Simulation summary

Ag1 F6 Ga1 Sn1 in P312, at p = 5 GPa; hybrid DFT (HSE06); calculated minimum direct energy gap 4.383 eV
Au1 Rh1 Sn2 in P-3m1; DFT (r2SCAN); phonon-limited basal-plane resistivity at 300 K 9.727 μΩ cm; e-ph resistivity at 300 K (I ∥ c) 24.50 μΩ cm; electron-phonon coupling parameter 0.472; electron MFP at 300 K 9.045 nm
Cu1 H1 Li1 in P4/mmm; r2SCAN+SOC; mean density of states in a window of roughly ±0.2 eV centred on E_F 0.223 states/eV per atom; average Fermi velocity 8.489 10⁵ m/s
Zn2PN3 in Cmc21, -1% biaxial strain in the (010) plane; B1WC; calculated minimum direct energy gap 4.872 eV
Al1 As3 In2 in P6_322; hybrid DFT (HSE06); atomic volume 21.6 Å3/atom
MgScCuSn in F-43m; AM05; ΔE_f -0.28 eV atom⁻¹
B1 Ga1 P2 in P3m1; DFT (PBEsol); ΔE_f -0.15 eV atom⁻¹
ordered RbCaAs0.5Sb0.5 in P4mm; DFT (r2SCAN); atomic volume 38.2 Å3/atom
C2 N2 Nb1 Zr3 in Cmmm; PET-OMAD-S (machine-learned potential); shear modulus (VRH average) 145.4 GPa; Hill Young's modulus E_H 362.5 GPa; isotropic Poisson ratio (VRH) 0.246; v_L (polycrystal) 7.664 km s⁻¹; S-wave velocity of the polycrystalline material 4.445 km s⁻¹; Debye characteristic temperature from elastic data 645.0 K
Ge1 Mo1 in P2_13; DFT (PBEsol); atomic volume 15.1 Å3/atom
C2 Li1 O2 in C2/m; DFT (r2SCAN) (remark: without LO-TO splitting); highest optical phonon frequency at Γ 1851 cm-1
α-Zn2V2O7 in C2/c, -1.5% uniaxial strain along [001], other dimensions held; DFT (PBEsol); static relative permittivity 9.8 [observed: unstrained Zn2V2O7 (C2/c): static permittivity 9.67 (polycrystal, microwave dielectric measurement)]